DFT results

2H-WSSe [P63mc], -2% biaxial strain in the (0001) plane / LDA / harmonic mean of the directional hole effective masses: 0.670 m_e
Co2ZrSi2 [I4/mmm, no. 139] / SevenNet-0 (machine-learned potential) (remark: without LO-TO splitting) / ω_max(Γ): 452 cm⁻¹
InLiO [P-42m] / PBEsol (remark: without LO-TO splitting) / ω_max(Γ): 671 cm⁻¹
Sn3PO4F3 [R3, no. 146] / LAK (remark: doubtful) / harmonic mean of the directional hole effective masses: 4.692 m_e
ScInO3 [R32] / PBE / mean atomic volume: 13 Å³ per atom
In3PSb2 [I-4m2, no. 119], +1.5% biaxial strain in the (001) plane / PBE+D3(BJ) / lowest zone-center optical phonon frequency (negative if imaginary): 34.82 cm⁻¹
ilmenite TiFeO3, +3% biaxial strain in the (0001) plane / vdW-DF-C09 / N(E) within ~0.2 eV of EF: 0.442 states/eV per atom / spin polarization near EF: -100 % / max. atomic spin moment ms: 3.623 Bohr magnetons; vs observed: unstrained TiFeO3 (ilmenite, R-3): ordered moment = 4 μB (for Fe)
ordered In0.75Ga0.25Se0.75S0.25 [P3m1, no. 156] / MACE-MPA-0+D3(BJ) (machine-learned potential) (remark: without LO-TO splitting) / ω_max(Γ): 281 cm⁻¹
BiRuLa2O6 [R3, no. 146], at 5 GPa / PBE / calculated density: 7.957 g/cm³ / ⟨dNN⟩: 2.145 Å / smallest first-neighbour distance of lanthanum: 2.373 Å / longest center-to-vertex distance in the La coordination polyhedron: 2.588 Å
CoRu3Si4 [Pm, no. 6] / LDA (remark: doubtful: it includes the strain energy of another functional's geometry) / formation energy per atom: -0.6 eV/atom
ordered Mg0.4Zn0.6S0.8Se0.2 [R3m, no. 160] / HSEsol / calculated Eg^dir: 2.763 eV
germanium monosulfide, nanosheet, -1.5% biaxial strain in its plane / MACE-MPA-0 (machine-learned potential) / strain energy per atom: 3.022 meV per atom / mean in-plane 2D stress (positive = tensile): -0.849 N/m
yttrium orthoaluminate [R-3c, no. 167] / PBE0 / calculated band-gap energy: 7.6 eV
RhCo2Ni [P3m1, no. 156] / r2SCAN / N(E) within ~0.2 eV of EF: 0.838 states/eV per atom / mean Fermi speed: 3.470 10⁵ m/s / spin polarization near EF: -61.08 % / max. atomic spin moment ms: 1.980 Bohr magnetons
ordered Ge0.2Si0.8C [P3m1, no. 156] / GFN1-xTB (tight binding) / harmonic mean of the directional hole effective masses: 0.848 m_e
TiNb4VN6 [P3m1, no. 156] / MACE-MPA-0 (machine-learned potential) / lowest zone-center optical phonon frequency (negative if imaginary): 30.26 cm⁻¹
CuAlW2O8 [P2] / PBEsol / calculated density: 7.840 g/cm³ / ⟨dNN⟩: 1.876 Å / unit-cell parameter a: 4.545 Å / b-axis length: 5.572 Å / length of lattice vector c: 4.903 Å / cell angle beta (conventional cell): 90.43 deg
GaBAs2 [P-4m2] / LDA / calculated band-gap energy: 0.3 eV
FeCo2Ni [Cmmm, no. 65], -1.5% biaxial strain in the (001) plane / PBE / N(E) within ~0.2 eV of EF: 0.965 states/eV per atom / mean Fermi speed: 2.815 10⁵ m/s / spin polarization near EF: -68.39 % / max. atomic spin moment ms: 2.552 Bohr magnetons / strain energy per atom: 6.162 meV per atom / average in-plane stress (σxx + σyy)/2 (tensile > 0): -5.472 GPa
ZrMoS4 [P-6m2, no. 187], +3% biaxial strain in the (0001) plane, other dimensions held / rev-vdW-DF2 / strain energy per atom: 23.09 meV per atom / average in-plane stress (σxx + σyy)/2 (tensile > 0): 6.029 GPa
SrMgCl4 [Cmc21] / r²SCAN+D4 / me*: 0.42 m_e
ordered Sn0.25Ge0.75Se0.75Te0.25 [Pm, no. 6], -1.5% biaxial strain in the (001) plane / GLLB-SC / calculated Eg^dir: 0.793 eV
germanium [Ia-3, no. 206], at 4 GPa / GFN1-xTB (tight binding) / mean atomic volume: 21 Å³ per atom; vs observed: Ge (Fd-3m) at ambient pressure: volume = 22.63 Å³/atom (298 K, diffraction)
manganese(II) bromide [C2/m, no. 12], at 1.5 GPa / vdW-DF-C09 / net magnetic moment μ: 0.0 μ_B/atom
calcium plumbate [Pbam, no. 55] / MACE-MPA-0 (machine-learned potential) / mean atomic volume: 14 Å³ per atom; vs observed: volume = 13.73 Å³/atom (diffraction)
Sr4MgHf3O10 [I-4m2] / PBEsol / mean atomic volume: 17 Å³ per atom
ordered Zr0.25Ti0.75O2 [Cmmm, no. 65] / PBE / calculated band-gap energy: 1.9 eV
CdSb [Pbca] / PBE / mean atomic volume: 30 Å³ per atom; vs observed: volume = 28.46 Å³/atom (diffraction)
NiPdRh4S8 [F-43m, no. 216], -2.4% biaxial strain in the (001) plane / PBE / mean atomic volume: 17 Å³ per atom
ordered In0.5Ga0.5As0.5Sb0.5 [Cm, no. 8] / LDA (remark: doubtful: it includes the strain energy of another functional's geometry) / formation energy per atom: -0.1 eV/atom
RbCuAlN2 [P-4m2, no. 115], +1% biaxial strain in the (001) plane / PW91 (remark: doubtful: the run may have ended in a false, metastable or unconverged electronic or spin state) / net magnetic moment μ: 0.0 μ_B/atom
Sr2HfRuO6 [P4/mmm, no. 123], +3% biaxial strain in the (110) plane, other dimensions held / SevenNet-l3i5 (machine-learned potential) / strain energy per atom: 28.86 meV per atom / average in-plane stress (σxx + σyy)/2 (tensile > 0): 10.80 GPa